[HSE06] wurtzite boron nitride: theoretical band gap Eg = 6.54 eV [experiment: BN (phase not stated): band gap 6.0 eV (indirect)]
[PBEsol] SrCd2P2, (0001) film, about 15 Å thick (on the ordered crystal's own axes), with Mg for the outermost Cd: theoretical band gap Eg = 1.02 eV
[HSE06@PBE] ordered Mg0.5Zn0.5Se [R3m]: theoretical band gap Eg = 2.47 eV
[rSCAN] (1 0 0) α-PbO2-type germania surface, thickness t = 8.8 Å: theoretical band gap Eg = 2.07 eV [experiment: bulk GeO2 (rutile, P42/mnm): band gap 4.68 eV (10 K, optical absorption)]
[PBE] Mn-Al compound Mn3Al [Fm-3m], (1 1 0) surface, thickness t = 4.0 Å (remark: not the ground state; doubtful): theoretical band gap Eg = 0.00 eV
[PBEsol] ordered In0.5Ga0.5AlO3 [Cm]: theoretical band gap Eg = 2.27 eV
[HSEsol] γ-CuBr [F-43m]: theoretical band gap Eg = 2.10 eV [experiment: band gap 2.94 eV (cubic, 293 K)]
[HSE06@PBE] TlGaSSe [P3m1], two-dimensional crystal, 2 ML: theoretical band gap Eg = 0.74 eV